Simulation summary

* ruthenium iridium silicide (RuIrSi<sub>4</sub>) (P4/mmm, tetragonal), -1% biaxial strain parallel to (110): PBE density of states within about 0.2 eV of the Fermi level 0.570 states/eV per atom, energy relative to the unstrained cell 0.716 meV/atom, mean in-plane stress, positive in tension -0.499 GPa
* NaGaOS (P3m1): PBE density of states within about 0.2 eV of the Fermi level 0.344 states/eV per atom
* bismuth scandium indium nitride (BiSc<sub>2</sub>InN<sub>4</sub>) (P4/mmm, tetragonal): LDA density of states within about 0.2 eV of the Fermi level 0.120 states/eV per atom
* L12 MnNi<sub>3</sub> (Pm-3m, cubic): RPBE density of states within about 0.2 eV of the Fermi level 0.995 states/eV per atom, mean Fermi velocity 2.670 10⁵ m/s, spin polarisation near the Fermi level 6.34 %, largest spin moment on one atom 3.170 μB [lab value: ordered moment = 3.18 μB (for Mn, ordered alloy, average Mn moment)]
* nickel iron nitride (Ni<sub>2</sub>Fe<sub>2</sub>N) (P4/mmm, tetragonal): PBEsol density of states within about 0.2 eV of the Fermi level 0.982 states/eV per atom, spin polarisation near the Fermi level -57.38 %, largest spin moment on one atom 2.137 μB
* Bi2RuScO6 (R3), at the lattice parameters of Bi2RuFeO6: LDA density of states within about 0.2 eV of the Fermi level 0.442 states/eV per atom, spin polarisation near the Fermi level -63.80 %, largest spin moment on one atom 0.690 μB
* As1 In2 Sb1 (P-4m2, tetragonal): PBEsol density of states within about 0.2 eV of the Fermi level 0.409 states/eV per atom
* B1 C1 W1 Zr1 (R3m, rhombohedral), sheared by +0.75% between the [0001] and [1-100] axes: PBE density of states within about 0.2 eV of the Fermi level 0.403 states/eV per atom, mean Fermi velocity 4.502 10⁵ m/s, energy relative to the unstrained cell 0.429 meV/atom, shear stress 1.526 GPa
* iridium nickel silicide (Ir<sub>3</sub>NiSi<sub>4</sub>) (R3, rhombohedral): revTPSS density of states within about 0.2 eV of the Fermi level 0.284 states/eV per atom
* HfPd (Cmcm), on the lattice of HfAl: r2SCAN density of states within about 0.2 eV of the Fermi level 0.450 states/eV per atom, mean Fermi velocity 4.076 10⁵ m/s
* palladium cobalt silicide (PdCoSi<sub>4</sub>) (P4/mmm, tetragonal): PBE density of states within about 0.2 eV of the Fermi level 0.234 states/eV per atom
* Fe-Co-Ga compound FeCoGa<sub>2</sub> (Pmc2<sub>1</sub>, orthorhombic): r2SCAN density of states within about 0.2 eV of the Fermi level 0.544 states/eV per atom, spin polarisation near the Fermi level -42.53 %, largest spin moment on one atom 2.651 μB
* W-Ru compound WRu (P4/mmm, tetragonal): PBEsol density of states within about 0.2 eV of the Fermi level 0.955 states/eV per atom, mean Fermi velocity 6.202 10⁵ m/s
* hcp nickel: WC density of states within about 0.2 eV of the Fermi level 1.975 states/eV per atom, spin polarisation near the Fermi level -82.34 %, largest spin moment on one atom 0.638 μB [lab value: Ni (Fm-3m): ordered moment = 0.6 μB (for Ni, reduced to saturation at 0 K)]
* hcp Ru (P63/mmc), +2% biaxial strain in the (0001) plane, other dimensions held: PBE density of states within about 0.2 eV of the Fermi level 0.885 states/eV per atom, mean Fermi velocity 6.001 10⁵ m/s, energy relative to the unstrained cell 23.86 meV/atom, mean in-plane stress, positive in tension 13.22 GPa
* B2 NiAl (Pm-3m): r2SCAN+rVV10 density of states within about 0.2 eV of the Fermi level 0.414 states/eV per atom, mean Fermi velocity 7.076 10⁵ m/s